When AsInTe2 (R-3m) is calculated with HSE06+D3, the theoretical band-gap energy is 0.00 eV.

When Bi2RbS4Tl (P2/m) is calculated with DFT-r2SCAN, the theoretical band-gap energy is 1.13 eV.

We ran DFT-r2SCAN on BiHfMg (I4/mmm) and found that its theoretical band-gap energy is 0.00 eV.

When Li4O9Sc2Si2 (P1) is calculated with GW (G0W0 from r2SCAN), the theoretical band-gap energy is 7.62 eV.

When CH3NH3SnCl3 (Pm) is calculated with DFT-HSE06, the theoretical band-gap energy is 2.78 eV.

When Zr2O2SeS (P4mm) is calculated with DFT-r2SCAN, the theoretical band-gap energy is 1.09 eV.

When B3BiO6 (R3) is calculated with DFT-HSE06, the theoretical band-gap energy is 6.27 eV. When B3BiO6 (C2) is measured, the band gap is 4.55 eV (single crystal).

We ran DFT-HSE06 on β-O5V2 (P21/m) and found that its theoretical band-gap energy is 2.89 eV. Experimentally, O5V2 (Pmmn) has a band gap of 2.23 eV.

When Cs2I6NiV (Fm-3m) is calculated with r2SCAN+U, the theoretical band-gap energy is 0.92 eV.

We ran DFT-HSE06 on Cs2O9Te4 (R3m) and found that its theoretical band-gap energy is 1.97 eV.

When O8Sr3V2 (R-3m) is calculated with DFT-HSE06, the theoretical band-gap energy is 5.29 eV. In experiments on O8Sr3V2 (R-3m), the optical gap is 3.85 eV (rhombohedral, fundamental absorption boundary, optical absorption).

When CoH5KLi (Amm2) is calculated with DFT-r2SCAN, the theoretical band-gap energy is 1.01 eV.

When CuH2Pd2 (I4/mmm) is calculated with DFT-r2SCAN, the theoretical band-gap energy is 0.00 eV.

When CaISbSe2 (C2/m) is calculated with DD-r2SCANH with spin-orbit coupling, the theoretical band-gap energy is 1.94 eV.

We ran DFT-r2SCAN on B2Be2O7Th (Pmn21) and found that its theoretical band-gap energy is 4.93 eV.

When LiO2RbZn (I-4m2) is calculated with DFT-HSE06, the theoretical band-gap energy is 3.93 eV.

When CsHgO (I4/mmm) is calculated with DFT-HSE06, the theoretical band-gap energy is 2.56 eV.

We ran r2SCAN+rVV10 on CsSiH3 (P21/m) and found that its theoretical band-gap energy is 2.08 eV.

We ran DFT-r2SCAN on Li6PCl3 (P3m1) and found that its theoretical band-gap energy is 2.25 eV.

When AsISr2 (R-3m) is calculated with DFT-HSE06, the theoretical band-gap energy is 2.22 eV.

When KP3Rb (Fmmm) is calculated with DFT-r2SCAN, the theoretical band-gap energy is 0.95 eV.

We ran DFT-HSE06 on LaBiO2Se (I4mm) and found that its theoretical band-gap energy is 2.20 eV.

When AuBaLiS2 (P3m1) is calculated with r2SCAN+rVV10, the theoretical band-gap energy is 0.48 eV.

When La2Se4Sn (I212121) is calculated with DFT-HSE06, the theoretical band-gap energy is 1.99 eV.

We ran G0W0 with spin-orbit coupling on NbS4Tl3 (I-43m) and found that its theoretical band-gap energy is 3.03 eV. As measured, it has an optical gap of 2.5 eV (optical transmittance edge).

We ran DD-r2SCANH with spin-orbit coupling on BaO (F-43m) and found that its theoretical band-gap energy is 4.62 eV. In experiments on BaO (Fm-3m), the band gap is 4.2 eV (single crystal).

When NdSe2Tl (R-3m) is calculated with r2SCAN+rVV10 (remark: 4f levels left out), the theoretical band-gap energy is 1.34 eV.

We ran DFT-HSE06 on 6H-Ba3O9SrTa2 and found that its theoretical band-gap energy is 5.70 eV.

When CsTaB2O6 (Cm) is calculated with r2SCANh, the theoretical band-gap energy is 4.76 eV.

When Br2Si (Pnma) is calculated with DFT-HSE06, the theoretical band-gap energy is 2.65 eV.

We ran DFT-HSE06 on Bi2Po4Sr (R-3m) and found that its theoretical band-gap energy is 0.42 eV.

When KSn2 (P63/mmc) is calculated with DFT-r2SCAN, the theoretical band-gap energy is 0.00 eV.